Simulation summary

Compound & Space group & System & Theory & Remark & Orientationally averaged effective hole mass (harmonic average) [mₑ] & measured \\
\hline
Ru2As2TeSe & P-1 & - & r2SCAN meta-GGA & doubtful & 0.545 & - \\
Zr4Rh4Sb3As & P-43m & - & r2SCAN meta-GGA & - & 0.381 & - \\
tungsten diselenide (WSe2) & P-6m2 & at a pressure of 1 GPa & r²SCAN+rVV10 & - & 0.871 & WSe2 (monolayer, P63/mmc): hole mass 0.45 m_e (monolayer, temperature dependence of Shubnikov-de Haas oscillation amplitude) \\
tetragonal strontium stannate & - & uniaxial strain ∥ [110]: -3.6% & r²SCAN+D3(BJ) & doubtful & 1.458 & - \\
MnNaPO5 & P-1 & sheared by +3% between the [001] and [010] axes & r2SCAN meta-GGA & doubtful & 1.943 & - \\
sodium hydrogen selenide (NaHSe) & P2_1/m & - & TASK & - & 0.937 & - \\
zinc oxide (ZnO) & P6_3mc & - & r2SCAN meta-GGA & - & 0.535 & ZnO (wurtzite, P63mc): hole mass 0.59 m_e (single value) \\
H8N2ClF & F-43m & at a pressure of 2.5 GPa & DFT (PBEsol) & doubtful: two programs disagree under PBEsol & 1.406 & - \\
C5H8NO3PS & P21/c & at 3 GPa & DFT-LDA & - & 3.490 & - \\
monoclinic aluminum niobate & - & ε = +1.6% along [010], all other strain components zero & r2SCAN meta-GGA & doubtful & 3.066 & - \\
Ge2ZrSnO6 & Pm & - & r2SCAN meta-GGA & - & 1.185 & - \\
SiGeO4 & I-4 & sheared by +1.8% between the [100] and [001] axes & GLLB-SC & doubtful & 5.835 & - \\
C4H9N & P2_1/c & - & r²SCAN+D3(BJ) & doubtful & 3.075 & - \\
Ti3S5Te & P31m & in the Hf3S5Te lattice & LAK & - & 0.828 & - \\
TaCsAs2O8 & C2/m & (010) plane strained biaxially by -1% & r2SCAN meta-GGA & doubtful & 3.206 & - \\
Ga2Zn2N2SO & Pm & - & MS1 & - & 0.402 & - \\